DFT results

Formula	Symmetry	Case	experimental value	Theory	Remark	Result
In$_6$P$_5$As	C2	(100) surface, thickness t = 6.3 Å	-	PBEsol	-	ionisation energy 5.13 eV
Ir$_2$S$_3$	Pbcn	-	-	HSE06	-	calculated minimum vertical band gap 1.810 eV
Fe9Co2Pt	P4/mmm	neutral Pt-on-Fe antisite (next to 4 Co and 10 Fe), 24-atom cell, from the pure elements	-	SCAN+rVV10	doubtful: it includes the strain energy of another functional's geometry	formation energy -0.69 eV
matlockite-type BaFI	P4/nmm	(100) surface, 6.9 Å film	-	PBEsol	-	surface formation energy 0.39 J m⁻²
TaMo$_3$	P4/mmm	$\mathrm{Ta_{Mo}}$[0] (site 2 of 4), 32-atom supercell, Mo-rich conditions	-	r2SCAN+SOC	-	formation energy -0.09 eV
SnGe$_3$SeTe$_3$	Pm	$\mathrm{In_{Sn}}$, 1 out of 4	-	HSE06	-	calculated maximum bandgap in the neighbourhood of the Fermi energy 0.343 eV; calculated highest occupied to lowest unoccupied eigenvalue gap 0.000 eV
Ag$_2$ZnAsS$_4$	I$\bar{4}$	-	-	HSE06	doubtful: the cell's symmetry or starting geometry may have kept it from a lower structure	N(E) within ~0.4 eV of E$_F$ 0.288 states/eV per atom
W$_2$S$_3$Te	C2/m	2D form, 4-layer	-	rVV10	-	ionisation energy 4.37 eV
LiGaO2	R3m	-	LiGaO2 (Pna21): volume = 10.75 Å³/atom (diffraction)	r2SCAN	-	V/N 10.8 Å^3/atom
MgIn$_2$SiN$_4$	I$\bar{4}$2m	-	-	PBEsol	-	V/N 12.9 Å^3/atom
HfMoO$_4$	I4$_1$/amd	(110) surface, thickness t = 3.5 Å	-	HISS	doubtful: it includes the strain energy of another functional's geometry	surface formation energy 1.27 J m⁻²
W$_3$Mo$_3$Ni$_2$	P4mm	-	-	r2SCAN	-	lattice constant a 3.860 Å; unit cell dimension c 7.742 Å
LiMnF$_4$	P2$_1$/c	-	-	HSE06	-	calculated VBM–CBM gap 3.95 eV
Ca$_2$Nb$_3$O$_8$	C2/m	$\mathrm{Ta_{Nb}}$ (site 2 of 2), 1 out of 6	-	r2SCAN	-	lattice constant a 11.62 Å; b-axis lattice constant 6.216 Å; unit cell dimension c 5.097 Å; mean distance between the dopant and its 6 nearest neighbours 2.010 Å; change in average atomic volume 0.243 %
Hf$_3$FeCo$_8$	R3m	-	-	r2SCAN	-	N(E) within ~0.4 eV of E$_F$ 0.845 states/eV per atom; spin polarisation of the electronic states near the Fermi level -47.04 %; maximum atom-resolved spin moment 3.120 Bohr magnetons
HgZn$_2$S$_2$Te	Imm2	(100) surface, thickness t = 6.0 Å	-	HISS+SOC	doubtful: this k-mesh is coarse for a metal	CBM depth below vacuum 3.48 eV